| Formula | Symmetry | Case | Functional | Remark | Result | measured |
|---|---|---|---|---|---|---|
| NaRb2TlCl6 (sodium rubidium thallium chloride) | #148 | - | DD-PBE0 | - | calculated smallest direct gap 4.864 eV | - |
| Cs2SiP2 | #72 | - | r²SCAN0 | - | calculated smallest direct gap 3.226 eV | - |
| Fr2AsOCl4F | I4mm | -0.8% uniaxial strain along [001] | HSEsol | - | calculated smallest direct gap 3.451 eV | - |
| cadmium diphosphide | #33 | -2.4% biaxial strain in the (001) plane | HSE06 | - | calculated smallest direct gap 2.314 eV; energy relative to the unstrained cell 9.286 meV/atom; mean in-plane stress, positive in tension -2.685 GPa | unstrained CdP2 (P43212): band gap = 2.02 eV (single crystal, 293 K) |
| 8H-silicon carbide | - | +3% uniaxial strain along [1-100] | r2SCAN | - | calculated smallest direct gap 3.154 eV | unstrained SiC (cubic, F-43m): smallest direct gap = 6.0 eV (300 K) |
| Mg4Te3O | #215 | - | r²SCAN0 | - | calculated smallest direct gap 2.144 eV | - |
| Au3VTe4 (gold vanadium telluride) | #215 | - | HSE06 | - | calculated smallest direct gap 1.256 eV; hole mass (harmonic mean over directions) 0.300 m_e | - |
| RbO2Cl | Cmcm | - | r²SCAN+D4 | - | calculated smallest direct gap 3.414 eV | - |
| LaInF6 (lanthanum indium fluoride) | #225 | - | HSE06 | - | calculated smallest direct gap 8.345 eV | - |
| anatase titanium dioxide | - | - | DD-PBE0 | - | calculated smallest direct gap 3.927 eV | smallest direct gap = 3.5 eV (anatase) |
| Mg4Zn4S7Se | #156 | - | TASK | - | calculated smallest direct gap 3.761 eV | - |
| K2CdSnO4 | I-4 | - | GW (G₀W₀@HSE06) | - | calculated smallest direct gap 3.894 eV | - |
| HgCd3S3Se | #160 | - | HSE06 | - | calculated smallest direct gap 1.209 eV | - |
| Sn3SiO8 | #71 | - | r²SCAN+rVV10 | - | calculated smallest direct gap 2.335 eV | - |
| ScAl5N6 (scandium aluminum nitride) | #156 | -3% biaxial strain in the (0001) plane | r²SCANh | - | calculated smallest direct gap 4.023 eV | - |
| Sc4Si3GeO14 | #6 | - | HSE06 | - | calculated smallest direct gap 6.588 eV | - |
| ZnBi2SnO6 | R3 | - | r2SCAN | - | calculated smallest direct gap 3.759 eV | - |
| aluminum sulfide | #12 | - | HSE06 | - | calculated smallest direct gap 2.838 eV | Al2S3 (P61): band gap = 4.1 eV |
| AlBN2 | #26 | - | RS-DDH | - | calculated smallest direct gap 6.489 eV | - |
| In2Ga3P3As2 | R3m | - | HSE06 | - | calculated smallest direct gap 0.958 eV; hole mass (harmonic mean over directions) 0.203 m_e | - |
| TlInS2-II | R-3m | - | WC | - | calculated smallest direct gap 0.973 eV | TlInS2 (layered, C2/c): smallest direct gap = 2.58 eV (10 K, absorption and reflection spectroscopy) |
| FrCs4HBr4 | #87 | - | r²SCAN+rVV10 | - | calculated smallest direct gap 3.679 eV | - |
| Hf2SnSiO8 | #35 | - | PBEsol | - | calculated smallest direct gap 2.888 eV | - |
| Au2Ga2S3Se | #5 | - | r2SCAN | doubtful: this method may have relaxed the cell to another structure than the given one | calculated smallest direct gap 1.967 eV | - |